{"compound": "orthorhombic MgCu₂O₃", "space_group": "Cmc2₁", "method": "PBEsol", "density of states N(E) averaged over approximately E_F ± 0.4 eV [states/eV per atom]": 0.795}
{"compound": "trigonal SbBP₂", "space_group": "P3m1", "method": "LDA", "density of states N(E) averaged over approximately E_F ± 0.2 eV [states/eV per atom]": 0.365, "⟨v_F⟩ [10⁵ m/s]": 7.449}
{"compound": "cubic PbSiO₃", "space_group": "Pm3̄m", "method": "PBE0@PBE", "calculated lowest direct band-gap energy E_dir [eV]": 4.939}
{"compound": "SiS2-type BeBr₂", "system": "uniaxially strained by -1.2% along [001]", "method": "PBE+D3(BJ)", "mean atomic volume [Å³ per atom]": 26.1, "measured": "unstrained BeBr2 (Ibam): volume = 26.77 Å³/atom (diffraction)"}
{"compound": "rhodochrosite (MnCO₃)", "system": "-1% (101̄0) biaxial strain", "method": "r²SCAN", "mean atomic volume [Å³ per atom]": 10.1, "measured": "unstrained MnCO3 (R-3c): volume = 10.29 Å³/atom (295 K, diffraction)"}
{"compound": "rhombohedral ordered Cd₀.₅Zn₀.₅Se₀.₅Te₀.₅", "space_group": "R3m", "system": "same cell size and shape as PbZnSeTe", "method": "PBEsol", "density of states N(E) averaged over approximately E_F ± 0.2 eV [states/eV per atom]": 0.381, "⟨v_F⟩ [10⁵ m/s]": 4.181}
{"compound": "rhombohedral ordered ZnSn₀.₅Si₀.₅O₃", "space_group": "R3", "system": "+3% (0001) biaxial strain", "method": "PBE", "mean atomic volume [Å³ per atom]": 11.2}
{"compound": "monoclinic Hf₄AgCu", "space_group": "C2/m", "method": "PBEsol", "density of states N(E) averaged over approximately E_F ± 0.2 eV [states/eV per atom]": 0.485}
{"compound": "Mo2Zr2Se3Te5", "system": "sheet", "method": "PBE+D3(BJ)", "remark": "doubtful", "work function φ [eV]": 4.59}
{"compound": "InBN2", "space_group": "R-3m", "method": "PBEsol", "mean atomic volume [Å³ per atom]": 8.8}
{"compound": "rhombohedral ordered K₀.₅Rb₀.₅O₄I", "space_group": "R3̄m", "method": "MACE-MPA-0 (machine-learned potential)", "lowest zone-center optical phonon frequency (negative if imaginary) [1/cm]": -49.94}
{"compound": "cubic Cs₂NaScI₆", "space_group": "Fm3̄m", "method": "rSCAN", "calculated lowest direct band-gap energy E_dir [eV]": 2.583, "measured": "optical gap = 3.1 eV (powder, diffuse reflectance)"}
{"compound": "rhombohedral ordered In₀.₅Ga₀.₅P₀.₇₅As₀.₂₅", "space_group": "R3m", "method": "GFN1-xTB (tight binding)", "mean atomic volume [Å³ per atom]": 24.3}
{"compound": "orthorhombic Ta₂Se₅", "space_group": "Cmmm", "method": "LAK", "remark": "doubtful: the average over energy may be far from the value at the Fermi level itself, and can even change the other way", "density of states N(E) averaged over approximately E_F ± 0.2 eV [states/eV per atom]": 0.559}
{"compound": "cubic Ba₂CaIrO₆", "space_group": "Fm3̄m", "system": "uniaxially strained by +2.4% along [001]", "method": "PBE", "remark": "not the ground state; doubtful", "net spin moment [μB per atom]": 0.29}
{"compound": "rhombohedral TlInS₃", "space_group": "R3m", "system": "+2% (0001) biaxial strain", "method": "PBE+D3(BJ)", "mean atomic volume [Å³ per atom]": 22.8}
{"compound": "rhombohedral ZnSiN₂", "space_group": "R3m", "system": "-2.4% (0001) biaxial strain", "method": "PBE", "calculated electronic band gap [eV]": 0.75}
{"compound": "monoclinic ordered Hg₀.₂Zn₀.₈S₀.₆Se₀.₄", "space_group": "Cm", "system": "-1% (0001) biaxial strain", "method": "Stillinger-Weber (force field)", "mean atomic volume [Å³ per atom]": 21.7}
{"compound": "orthorhombic Cs₂AuInCl₆", "space_group": "Pmn2₁", "system": "same cell size and shape as Cs₂AuInBr₆", "method": "HSE06@PBE", "calculated lowest direct band-gap energy E_dir [eV]": 2.160}
{"compound": "GdPtGe2", "space_group": "Immm", "method": "PBE+U", "ΔE_f [eV atom⁻¹]": -0.85}
{"compound": "orthorhombic Ba₃SnTi₂O₉", "space_group": "Cmm2", "method": "PBEsol", "bulk elastic modulus [GPa]": 142}
{"compound": "rhombohedral GeSb₂Se₄", "space_group": "R3m", "method": "rev-vdW-DF2", "relative total energy (I4̄m2 phase taken as zero) [meV/atom]": -83.44}
{"compound": "tetragonal Fe₂CoNi", "space_group": "P4mm", "system": "[100] axis strained by +1.5%, remaining dimensions unchanged", "method": "MACE-MPA-0 (machine-learned potential)", "strain energy [meV/atom]": 1.994, "applied uniaxial stress (σ > 0 for tension) [GPa]": 3.647}
{"compound": "zinc-blende AlAs", "space_group": "F-43m", "system": "-1% uniaxial strain along [111]", "method": "PBE", "ε(0)": 11.5, "measured": "unstrained AlAs (F-43m): static permittivity = 10.06 (300 K, derived from the measured refractive index)"}